Calculated properties

1. HfZrI8 (P-1): hybrid DFT (HSE06) calculated bandgap energy 2.69 eV
2. B2 AuMg: DFT (r2SCAN) volume 17.5 Å3/atom; vs lab value: volume 17.48 Å³/atom (diffraction)
3. monoclinic As3C8Sn3Ta3Ti9 (Pm, No. 6): a learned potential, harmonic, on a structure that the potential relaxed and DFT didn't wavenumber of the lowest-lying q = 0 optical phonon computed with an ML potential (negative for an unstable mode) 37 1/cm, highest Γ-point phonon frequency without LO-TO splitting (machine-learning potential) 704 1/cm, minimum phonon frequency over cell-doubling q-points with a machine-learned interatomic potential (negative values denote imaginary frequencies) 9 1/cm, wavenumber of the largest imaginary mode from a machine-learned force field (written as negative, 0 if absent) 0 1/cm, maximum phonon frequency (machine-learning potential) 708 1/cm, average phonon frequency from a machine-learning interatomic potential 332 1/cm
4. trigonal lithium titanium chloride (Li3Ti4Cl11) (P3, No. 143): hybrid DFT (HSE06) calculated minimum direct band gap 1.45 eV